{"formula": "Dion–Jacobson Nb2BiCsO7", "xc": "HISS", "theoretical widest DOS gap near the Fermi level EF [eV]": 4.629, "theoretical energy separation between the highest filled and lowest empty states [eV]": 4.629}
{"formula": "C-type yttrium(III) oxide", "xc": "SOGGA", "theoretical widest DOS gap near the Fermi level EF [eV]": 3.976, "theoretical energy separation between the highest filled and lowest empty states [eV]": 3.976, "measured": "band gap 5.6 eV (cubic)"}
{"formula": "In4Ga3AlP8", "sg": "Cm", "case": "neutral Ga vacancy (site 1 of 2), 32-atom cell", "xc": "MGGAC", "remark": "doubtful: the moment doesn't fit the electron count, so bands are partly filled on this k-mesh", "theoretical widest DOS gap near the Fermi level EF [eV]": 1.292, "theoretical energy separation between the highest filled and lowest empty states [eV]": 0.000}
{"formula": "tetragonal MnGa2O4 (manganese gallium oxide)", "sg": "I-4", "case": "tin-for-gallium substitution (site 2 of 2), 1 out of 10", "xc": "HSE", "remark": "doubtful: the moment doesn't fit the electron count, so bands are partly filled on this k-mesh", "theoretical widest DOS gap near the Fermi level EF [eV]": 1.797, "theoretical energy separation between the highest filled and lowest empty states [eV]": 0.000, "M_tot per cell [μ_B]": 25.75, "largest on-site spin moment [μ_B]": 4.548}
{"formula": "orthorhombic Sc2S3 (scandium sesquisulfide)", "sg": "Fddd", "case": "carbon-for-sulfur substitution (site 1 of 2), 1 out of 24", "xc": "DD-PBE0", "theoretical widest DOS gap near the Fermi level EF [eV]": 1.804, "theoretical energy separation between the highest filled and lowest empty states [eV]": 1.804, "measured": "undoped Sc2S3 (Fddd): band gap 2.8 eV"}
{"formula": "Ga3AlSb4", "sg": "Pm", "case": "Cd substituting for Al, 1 in 4", "xc": "HSE", "theoretical widest DOS gap near the Fermi level EF [eV]": 0.585, "theoretical energy separation between the highest filled and lowest empty states [eV]": 0.000}
{"formula": "orthorhombic AlFeLi2O4", "sg": "Pmn2_1", "case": "neutral missing lithium atom, 32-atom supercell", "xc": "r²SCAN", "theoretical widest DOS gap near the Fermi level EF [eV]": 2.027, "theoretical energy separation between the highest filled and lowest empty states [eV]": 0.000}
{"formula": "triclinic GaIn7Se4S4", "sg": "P1", "case": "bromine-for-selenium substitution (site 1 of 4), 1 out of 8", "xc": "HSE06+D3(BJ)", "remark": "doubtful", "theoretical widest DOS gap near the Fermi level EF [eV]": 0.945, "M_tot per cell [μ_B]": 0.000, "largest on-site spin moment [μ_B]": 0.000}
{"formula": "triclinic Sn2Pb8Se5Te5", "sg": "P1", "xc": "mTASK", "theoretical widest DOS gap near the Fermi level EF [eV]": 1.160, "theoretical energy separation between the highest filled and lowest empty states [eV]": 1.160}
{"formula": "rhombohedral silver fulminate (AgNCO)", "case": "phosphorus-for-oxygen substitution, 1 out of 6", "xc": "GGA-PBEsol", "theoretical widest DOS gap near the Fermi level EF [eV]": 1.043, "theoretical energy separation between the highest filled and lowest empty states [eV]": 0.000}
{"formula": "rhombohedral TaBiBa2O6", "sg": "R-3", "case": "tellurium-for-bismuth substitution, 1 out of 4", "xc": "HSE12", "remark": "doubtful: the cell isn't fully relaxed", "theoretical widest DOS gap near the Fermi level EF [eV]": 2.091, "theoretical energy separation between the highest filled and lowest empty states [eV]": 2.091, "M_tot per cell [μ_B]": 1, "largest on-site spin moment [μ_B]": 0.132, "measured": "TaBiBa2O6 (R-3): band gap 3.2 eV (film, 40 nm, optical absorption)"}
{"formula": "tetragonal CoRb5TeO2", "sg": "P4/mmm", "xc": "HSE", "remark": "doubtful", "theoretical widest DOS gap near the Fermi level EF [eV]": 1.903}
{"formula": "rock-salt CaO", "sg": "Fm-3m", "case": "Si substituting for O, 1 in 16", "xc": "DD-PBE0", "remark": "doubtful", "theoretical widest DOS gap near the Fermi level EF [eV]": 1.687, "measured": "undoped CaO (NaCl type, Fm-3m): band gap 7.0 eV (approximate value)"}
{"formula": "monoclinic CuRbO2", "sg": "C2/c", "case": "cesium-for-rubidium substitution, 1 out of 8", "xc": "DSH", "theoretical widest DOS gap near the Fermi level EF [eV]": 5.447, "theoretical energy separation between the highest filled and lowest empty states [eV]": 5.447}
{"formula": "MnCaCl6", "case": "neutral manganese on the chlorine site in a sheet, 32-atom supercell", "xc": "HISS", "remark": "doubtful: a label or description may not fit the structure that was computed", "theoretical widest DOS gap near the Fermi level EF [eV]": 1.688, "theoretical energy separation between the highest filled and lowest empty states [eV]": 1.688, "M_tot per cell [μ_B]": 20, "largest on-site spin moment [μ_B]": 4.567}
{"formula": "cubic trihafnium tetranitride", "sg": "I-43d", "case": "calcium-for-hafnium substitution, 1 out of 12", "xc": "HSE", "theoretical widest DOS gap near the Fermi level EF [eV]": 2.003, "theoretical energy separation between the highest filled and lowest empty states [eV]": 0.000, "measured": "undoped Hf3N4 (I-43d): band gap 1.8 eV (at an unstated temperature, by x-ray absorption and emission)"}
{"formula": "monoclinic Al2O3 (aluminium oxide)", "sg": "Pm", "xc": "GGA-PBEsol", "theoretical widest DOS gap near the Fermi level EF [eV]": 4.434, "theoretical energy separation between the highest filled and lowest empty states [eV]": 4.434, "measured": "Al2O3 (phase not stated): band gap 8.8 eV"}
{"formula": "trigonal Zn3Hg3S2Se4", "sg": "P3m1", "xc": "HSE", "theoretical widest DOS gap near the Fermi level EF [eV]": 0.660, "theoretical energy separation between the highest filled and lowest empty states [eV]": 0.660}
{"formula": "rhombohedral GaS (gallium monosulfide)", "sg": "R-3m", "xc": "r2SCAN+rVV10", "theoretical widest DOS gap near the Fermi level EF [eV]": 1.950, "theoretical energy separation between the highest filled and lowest empty states [eV]": 1.950, "measured": "GaS (3-layer polytype, R-3m): band gap 2.55 eV (film, room-temperature photoluminescence)"}
{"formula": "tetragonal AgBO2 (silver metaborate)", "sg": "I-42d", "case": "sulfur-for-oxygen substitution, 1 out of 16", "xc": "HSE", "theoretical widest DOS gap near the Fermi level EF [eV]": 2.164, "theoretical energy separation between the highest filled and lowest empty states [eV]": 2.164}
{"formula": "tetragonal MoOCl4 (molybdenum(VI) tetrachloride oxide)", "sg": "I4", "case": "nitrogen-for-oxygen substitution, 1 out of 4", "xc": "DD-r2SCANH", "remark": "doubtful: the run may have ended in a false, metastable or unconverged electronic or spin state", "theoretical widest DOS gap near the Fermi level EF [eV]": 1.954}
{"formula": "orthorhombic AlZn2NO2", "sg": "Cmc2_1", "case": "gallium-for-aluminum substitution, 1 out of 6", "xc": "LDA", "theoretical widest DOS gap near the Fermi level EF [eV]": 1.851, "theoretical energy separation between the highest filled and lowest empty states [eV]": 1.851}
{"formula": "triclinic Al3GaInSb5", "sg": "P1", "xc": "mBJ", "theoretical widest DOS gap near the Fermi level EF [eV]": 1.240, "theoretical energy separation between the highest filled and lowest empty states [eV]": 1.240}
{"formula": "GeBi2Te4", "sg": "R-3m", "case": "Ca substituting for Bi, 12.5% Ca", "xc": "LAK", "theoretical widest DOS gap near the Fermi level EF [eV]": 0.950, "theoretical energy separation between the highest filled and lowest empty states [eV]": 0.000, "measured": "undoped GeBi2Te4 (R-3m): band gap 0.18 eV"}